With HSE06 hybrid DFT, we obtain for the (11-20) surface plane of TiNb<sub>3</sub>C<sub>3</sub> (titanium niobium carbide) (space group #160) (t<sub>film</sub> = 6.2 Å) a calculated E<sub>g</sub> of 0.0 eV. With HSE06 hybrid DFT, we obtain for Cd5STe4 (space group C2/m) a calculated E<sub>g</sub> of 0.0 eV. With SCAN+rVV10, we obtain for the Ir-Pd-Zn compound IrPd<sub>2</sub>Zn<sub>5</sub> (space group #139) a calculated E<sub>g</sub> of 0.0 eV. With HISS, we obtain for the Ba-Sr-Zn-Ga compound Ba<sub>2</sub>SrZn<sub>2</sub>Ga<sub>2</sub> (space group #166) a calculated E<sub>g</sub> of 0.0 eV. Calculations on the (101) surface of Zr4CoPt (space group P4/mcc) (6.2 Å film) with r2SCAN meta-GGA yield a calculated E<sub>g</sub> of 0.0 eV. Calculations on Zr<sub>2</sub>BrCl<sub>3</sub>I<sub>4</sub> (space group #1) with HSE06+D3 yield a calculated E<sub>g</sub> of 3.2 eV. With HSE06 hybrid DFT, we obtain for the (001) surface plane of LaIr<sub>4</sub>B<sub>4</sub> (lanthanum iridium boride) (space group #86) (t<sub>film</sub> = 7.9 Å) a calculated E<sub>g</sub> of 0.0 eV. Calculations on a (0001) film of Ba-Sn compound BaSn<sub>3</sub> (with a thickness of about 8 Å) with rVV10 yield a calculated E<sub>g</sub> of 0.0 eV. With HSE06 hybrid DFT, we obtain for the (001) surface plane of Nb-W compound Nb<sub>11</sub>W (space group #71) (t<sub>film</sub> = 14.7 Å) a calculated E<sub>g</sub> of 0.0 eV. Calculations on the (100) surface plane of KAg<sub>2</sub>VO<sub>4</sub> (potassium silver vanadium oxide) (space group #121) (t<sub>film</sub> = 11.6 Å) with HSE06 hybrid DFT yield a calculated E<sub>g</sub> of 2.6 eV. Calculations on Al<sub>6</sub>P<sub>5</sub>Sb (space group #5) with HSE06 hybrid DFT yield a calculated E<sub>g</sub> of 1.8 eV. With HSE06 hybrid DFT, we obtain for the (110) surface of ZrTe2 (space group C2/m) (10.7 Å film) a calculated E<sub>g</sub> of 0.0 eV. With DFT (PBEsol), we obtain for a (11-20) film of MgCuAs (magnesium copper arsenide) (around 8 Å in thickness, indices relative to the ordered structure's axes, outermost Mg exchanged for Cd) a calculated E<sub>g</sub> of 0.2 eV. Calculations on the (010) surface plane of SrTiO<sub>3</sub> (strontium titanium oxide) (space group #11) (t<sub>film</sub> = 7.7 Å) with HSE12s yield a calculated E<sub>g</sub> of 5.3 eV. In the lab, bulk SrTiO3 (perovskite, Pm-3m) shows a band gap of 3.25 eV (ellipsometry). With HISS, we obtain for the (110) surface plane of baddeleyite (ZrO<sub>2</sub>) (t<sub>film</sub> = 3.6 Å) a calculated E<sub>g</sub> of 6.2 eV. Experiment gives bulk ZrO2 (monoclinic, P21/c) a band gap of 5.83 eV (direct). Calculations on the (100) surface plane of NiCu<sub>2</sub>Si (nickel copper silicide) (space group #119) (t<sub>film</sub> = 9.0 Å) with MS-B86bl yield a calculated E<sub>g</sub> of 0.0 eV.